DFT results

| formula | symmetry | case | expt. | theory | remark | result |
|---|---|---|---|---|---|---|
| AgAl₂CuS₄(100) | I-42m, tetragonal | 8.0 Å thick film | - | r2SCAN+D3(BJ)-ATM | - | ionization potential 6.05 eV |
| Ta5W4Cu | P4/mmm | (110) surface, 9.1 Å film | - | WC | - | average DOS within approximately ±0.2 eV of the Fermi level 0.871 states/eV per atom |
| CrB-type NbB | Cmcm | Pd substituting for Nb, 1 in 14 | - | HSE06 | - | average DOS within approximately ±0.4 eV of the Fermi level 0.240 states/eV per atom |
| LiO₂RbZn(100) | C2/m, monoclinic | 14.3 Å thick film | - | BEEF-vdW | doubtful: it includes the strain energy of another functional's geometry | γ_surf 0.57 J m-2 |
| Al₂NiTi | P4/mmm, tetragonal | Va_{Al}× defect, relative to the pure elements, supercell of 32 atoms | - | r²SCAN | - | formation energy E_f 3.14 eV |
| Ba4SrAu2O8 | I4/mmm | neutral Ba vacancy, 60-atom cell | - | PBEsol | - | calculated widest gap in the density of states around EF 1.558 eV; calculated HOMO-LUMO energy gap ΔEHL 0.000 eV |
| Au₂Cr | I4/mmm, tetragonal | - | - | PBEsol+DMFT | - | largest long-lived d-shell local moment in the paramagnetic state 4.363 μ_B; largest unscreened (instantaneous) d-shell local moment 4.444 μ_B |
| Ga2Al3AsSb4 | Cm | - | - | PET-OMat-S (machine-learned potential) | - | GH 29.98 GPa; modulus of elasticity (Hill average) 74.61 GPa; Poisson's ratio (Hill) 0.244; empirical Vickers hardness estimate 4.526 GPa; longitudinal wave speed cL in a polycrystal 4.433 km/s; isotropic aggregate VS 2.578 km/s |
| MoO₁₂Sc₄W | Amm2, orthorhombic | - | - | LDA | doubtful | reciprocal of the direction-averaged inverse hole effective mass 1.912 m0 |
| SrZn₃(11-20) | R-3m, rhombohedral | 8.6 Å thick film | - | OFR2 | - | work function Φ 3.41 eV |
| MoN₆TaW₄ | P3m1, trigonal | Va_{W}× defect (site 4 of 4), 48-site supercell | - | vdW-DF2 | - | average DOS within approximately ±0.4 eV of the Fermi level 0.580 states/eV per atom |
| Ag₂AsS₃(010) | Imm2, orthorhombic | 22.8 Å thick film | - | TASK | - | average DOS within approximately ±0.2 eV of the Fermi level 0.327 states/eV per atom |
| Ta3WMo2N4 | P4mm | neutral Mo vacancy (5-fold site), 40-atom cell, from the pure elements | - | MS-PBEl | doubtful: it includes the strain energy of another functional's geometry | formation energy E_f 0.74 eV |
| C₃Ta₅Ti | R3, rhombohedral | - | - | r2SCAN+SOC | - | average DOS within approximately ±0.4 eV of the Fermi level 0.429 states/eV per atom |
| CuMoO₄(100) | Cmcm, orthorhombic | 8.4 Å thick film | - | PBEsol | doubtful | max. atomic spin moment ms 0.442 μ_B |
| Hf₂NbS₃Te₃ | P3m1, trigonal | Ta_{Nb} defect, 1/4 substitution | - | optB88-vdW | - | average DOS within approximately ±0.4 eV of the Fermi level 0.422 states/eV per atom |
| Se₂Te | - | Ta_{Te} defect in a sheet, 1/16 substitution | - | r2SCAN+D3(BJ)-ATM | doubtful | work function Φ 4.78 eV |
| Al₁₈Ni₃Ta₂Ti | C2, monoclinic | - | - | SevenNet-l3i5 (machine-learned potential) | doubtful: it relaxed to a cell whose proportions differ from the given one's by over 8% | cell volume per atom 15.3 Å3/atom |
| RhPt2Ge4 | C2/m | (010) surface, 8.4 Å film | - | WC | - | calculated bandgap 0.00 eV |
| SrRh2Bi2 | P21/m | (010) surface, 9.5 Å film | - | PBEsol | doubtful: the cells may differ in a second way, such as a distortion that only some of them made, so their differences needn't come from the stated change | work function Φ 3.86 eV |
| AsNaS₂(001) | C2/c, monoclinic | 11.0 Å thick film | bulk AsNaS2 (P21/c): band gap = 2.23 eV | HSE06 | - | calculated bandgap 1.96 eV |
| Pt4Cu3Al3 | P3m1 | - | - | PET-OMat-S (machine-learned potential) | - | formation energy from the elements -0.53 eV atom⁻¹ |
| TiTaIr2 | P4/mmm | (110) surface, 8.2 Å film | - | HISS | - | average DOS within approximately ±0.2 eV of the Fermi level 0.660 states/eV per atom |
| HfPt₈ | I4/mmm, tetragonal | Va_{Pt}× defect (next to 1 Hf and 11 Pt), Pt-rich limit, 27-atom supercell | - | HSE06 | doubtful: it includes the strain energy of another functional's geometry | formation energy E_f 1.59 eV |
| KNa₂Sb(110) | Fm-3m, cubic | 8.2 Å thick film | KNa2Sb (cubic, Fm-3m): electron affinity = 1 eV (p-type photocathode) | HISS | - | electron affinity 2.72 eV |
| Ir₄Sc₃Ti | P4/mmm, tetragonal | Va_{Ir}× defect (next to 6 Ir, 4 Sc and 4 Ti), 32-site supercell | - | r²SCAN | - | mean outward relaxation of the nearest neighbours around the defect -0.041 Å; max. displacement of host atoms 0.083 Å |
| Al₈Fe₄Np | I4/mmm, tetragonal | - | - | PBEsol | doubtful | average DOS within approximately ±0.4 eV of the Fermi level 1.020 states/eV per atom; spin polarisation in the vicinity of the Fermi level 28.81 % |
| KMnO₄(001) | Pnma, orthorhombic | 7.4 Å thick film | - | r²SCAN | - | calculated bandgap 2.35 eV |
| Al₂Au₄LaZn | R-3m, rhombohedral | Va_{Al}× defect, relative to the pure elements, supercell of 32 atoms | - | PBEsol | doubtful | formation energy E_f 1.38 eV |
| As₂BaSc₂(100) | I4/mmm, tetragonal | 8.8 Å thick film | - | PBEsol | - | work function Φ 3.45 eV |
| Al₂GaP₂Sb(100) | I-4m2, tetragonal | 4.0 Å thick film | - | HLE16 | - | calculated bandgap 1.80 eV |
| Au₂Ti | I4/mmm, tetragonal | Mg_{Au} defect, 1/18 substitution | - | PBEsol | - | substitution energy 0.83 eV |